Calculated properties

ordered In0.75Ga0.25P0.5As0.5 (space group R3m, rhombohedral); DFT-HSE06; computed max. energy gap near E_F: 0.686 eV; computed occupied-unoccupied gap: 0.686 eV
Al4CN2O (space group I-42m, tetragonal), neutral nitrogen antisite on the carbon site (N_{C}), 40 atoms per supercell; DFT-PBEsol; computed max. energy gap near E_F: 1.957 eV; computed occupied-unoccupied gap: 0.000 eV
BaLa2ZnS5 (space group I4/mcm); optB86b-vdW; computed max. energy gap near E_F: 1.503 eV; computed occupied-unoccupied gap: 1.503 eV
Cs4AuBr3 (space group Cmmm, orthorhombic), tellurium on the bromine site (Te_{Br}) (site 1 of 2), site fraction 1/12; DFT-HSE06; computed max. energy gap near E_F: 2.502 eV; computed occupied-unoccupied gap: 1.030 eV; total spin magnetic moment of the cell: 1 μB
Cd2Zn3O5 (space group Imm2), La substituting for Cd, 1 in 6; DFT-HSE06; computed max. energy gap near E_F: 1.621 eV; computed occupied-unoccupied gap: 0.000 eV; vs experiment: Cd0.4Zn0.6O (alloy, wurtzite, P63mc): optical gap 2.95 eV (direct, electrodeposited polycrystalline film, optical transmission)
Li9NS3 (space group Pm-3m, cubic), cadmium on the lithium site (Cd_{Li}) (8-fold site), site fraction 1/36; DFT-HSE06; computed max. energy gap near E_F: 2.344 eV; computed occupied-unoccupied gap: 0.922 eV; total spin magnetic moment of the cell: 1 μB; maximum site-projected spin moment: 0.179 μB
ordered Sn0.1875Si0.3125Ge0.5 (space group I-4, tetragonal), boron on the silicon site (B_{Si}) (site 2 of 3), site fraction 1/10; DFT-HSE06; computed max. energy gap near E_F: 0.804 eV; computed occupied-unoccupied gap: 0.000 eV
SrLaAgSSe2 (space group Cmcm, orthorhombic); DFT-HSE06; computed max. energy gap near E_F: 2.349 eV; computed occupied-unoccupied gap: 2.349 eV
BeZn5S3Se3 (space group Cm, monoclinic), neutral native beryllium interstitial (Be_{i}), 36 atoms per supercell; TASK; computed max. energy gap near E_F: 2.293 eV; computed occupied-unoccupied gap: 2.293 eV
Ca2BiSbO6 (space group R3, rhombohedral), neutral oxygen-site vacancy (V_{O}) (4-fold site), 40 atoms per supercell; r²SCAN0; computed max. energy gap near E_F: 2.043 eV; computed occupied-unoccupied gap: 2.043 eV
SrPSe3 (space group P21/c, monoclinic); r²SCAN+D3(BJ)-ATM; computed max. energy gap near E_F: 2.601 eV; computed occupied-unoccupied gap: 2.601 eV
chalcopyrite CdGeAs2, antimony on the arsenic site (Sb_{As}), site fraction 1/16; DFT-HSE06; computed max. energy gap near E_F: 0.389 eV; computed occupied-unoccupied gap: 0.389 eV; vs experiment: undoped CdGeAs2 (I-42d): band gap 0.53 eV